Calculated properties

Mn2CoZn (P4mm), at 2.5 GPa | PBEsol (remark: doubtful) | density of states within about 0.2 eV of the Fermi energy 0.958 states/eV per atom | mean Fermi velocity ⟨v_F⟩ 1.456 10⁵ m/s | degree of spin polarisation around E_F 62.94 % | largest local magnetic moment (spin contribution) 2.138 μ_B
NbFeSb (F-43m), -3% biaxial strain in the (001) plane, other dimensions held | PET-MAD-S 1.6 (machine-learned potential) | strain energy per atom 42.26 meV/atom | average in-plane stress (tensile positive) -13.97 GPa
V2Cu2C (R-3m) | r2SCAN+D3(BJ)-ATM | density of states within about 0.2 eV of the Fermi energy 0.738 states/eV per atom
ScLiC (F-43m), -1% uniaxial strain along [111] | PBE0 | theoretical electronic band gap 2.3 eV
CuTiGe (P-62m) | PET-MAD-S 1.6 (machine-learned potential) | formation energy per atom -0.4 eV/atom
Ga2Sr3Se6 (I4/mmm) | SCAN+rVV10 | volume per atom 27 Å³ per atom
Ca3GeO5 (P-43m) | HSE06 | volume per atom 14 Å³ per atom
HfSi2C3 (Pmm2) | PET-MAD-S 1.6 (machine-learned potential) | lowest q = 0 optical phonon frequency ν_opt (minus sign if imaginary) 84.98 cm-1 | direction-averaged lattice contribution to the thermal conductivity at 300 K 60.03 W m-1 K-1 | average κ_L at 300 K (isotopically pure) 64.69 W m-1 K-1
Al4PtSi (R-3m) | r2SCAN | density of states within about 0.2 eV of the Fermi energy 0.283 states/eV per atom
AlPd (P2_13) | r2SCAN | formation energy per atom -0.9 eV/atom; vs experiment: AlPd (phase not stated): formation enthalpy = -180 kJ/mol
CdZnGe2P3As (P1), on the lattice of ZnCdSi2P3As | SG4 | theoretical electronic band gap 0.9 eV
V (Im-3m), started as R-3m | SCAN | density of states within about 0.2 eV of the Fermi energy 1.730 states/eV per atom | mean Fermi velocity ⟨v_F⟩ 4.094 10⁵ m/s | ΔE vs. BCC 2.29 meV/atom
Al3GaN4 (R3m), +2% biaxial strain in the (0001) plane | evGW@r2SCAN | theoretical direct gap E_g,dir 4.994 eV; vs experiment: Al0.75Ga0.25N (alloy, wurtzite, P63mc): band gap = 5.25 eV (film, 300 K, deep-UV photoluminescence)
BiK3Se4 (Cmmm) | HSE06 | formation energy per atom -0.7 eV/atom
W2Ca3N6 (I4/mmm), -1.2% biaxial strain in the (001) plane | PBEsol | volume per atom 13 Å³ per atom
ZnCd5S4Se2 (P3m1) | PBEsol (remark: without LO-TO splitting) | ω_max(Γ) 316 cm-1
BaSrPt2O6 (Amm2) | PBEsol (remark: without LO-TO splitting) | ω_max(Γ) 620 cm-1
GaAgCuBO4 (I-4) | TASK (remark: doubtful: the gap is so narrow that the bands may be crossed or inverted) | theoretical electronic band gap 0.1 eV
Si2CGe (Fmm2), -2.4% uniaxial strain along [001], other dimensions held | r2SCAN | density of states within about 0.2 eV of the Fermi energy 0.029 states/eV per atom | strain energy per atom 6.316 meV/atom | σ (uniaxial, tension positive) -5.238 GPa
Lu2SiS (R-3m) | HSE06 | formation energy per atom -1.4 eV/atom
Bi2Sc2AlN5 (R3m) | PBEsol | lowest q = 0 optical phonon frequency ν_opt (minus sign if imaginary) 43.21 cm-1
Ca2S3O3 (C2) | HSE06 | m_h* (harmonic average over directions) 0.974 m0
VGeBi (I4mm) | N12 | lowest q = 0 optical phonon frequency ν_opt (minus sign if imaginary) 79.52 cm-1
Ti4CP2N (P-3m1) | PET-OMAD-S (machine-learned potential) | c44 186.6 GPa | ν_VRH 0.230 | longitudinal wave velocity of the polycrystalline aggregate 8.668 km/s | polycrystalline shear wave velocity 5.134 km/s | Θ_D (elastic) 739.4 K